CdMoF6 [R-3] by PBEsol -> density 4.477 g/cm³, mean distance to the nearest neighbour 1.987 Å, lattice constant a 5.295 Å, lattice constant c 14.77 Å, mean distance from the Cd site to its 6 nearest neighbours 2.223 Å
GaAlAu₂Se₄ [I222] by PET-MAD-S 1.6+D3(BJ) (machine-learned potential) -> lowest optical phonon at the zone centre (negative if imaginary) 50.49 cm⁻¹
Zn4AlGaO7 [P63/mmc] by PBEsol -> calculated band gap 1.18 eV
C₄H₆ [C2/m] by HISS -> mean electron mass 0.65 m_e
Ga₂Sc₂YN₅ [R3m] by PBEsol -> energy of formation -1.21 eV/atom
PdS₂Br₆ [P1̄], at p = 2 GPa by TASK (remark: doubtful) -> hole mass (harmonic mean over directions) 0.789 m_e
GaSc₃ [P6₃/mmc] by HSE06 -> calculated band gap 0.00 eV
Ru₃WNbV [P4mm], (001) in-plane biaxial strain of +0.8% by r2SCAN -> strain normal to the (001) plane -0.822 %
Au2Cu3 [I4/mmm] by BEEF-vdW -> energy of formation -0.02 eV/atom
CsCl-type InRh [Pm3̄m], +1.5% strain applied along the [111] axis by SevenNet-l3i5 (machine-learned potential) -> volume 17.1 Å³/atom; vs experimental value: unstrained InRh (Pm-3m): volume 16.32 Å³/atom (diffraction)
In₂YRbI₆ [R3] by r2SCAN -> volume 48.3 Å³/atom
BeMn2Se2Te [P3m1] by MACE-MPA-0 (machine-learned potential) (remark: not the ground state) -> shear modulus (Hill average) 18.46 GPa, Young's modulus (Hill average) 48.98 GPa, elastic constant C11 76.88 GPa, elastic constant C12 34.21 GPa, elastic constant C13 29.98 GPa, elastic constant C33 81.27 GPa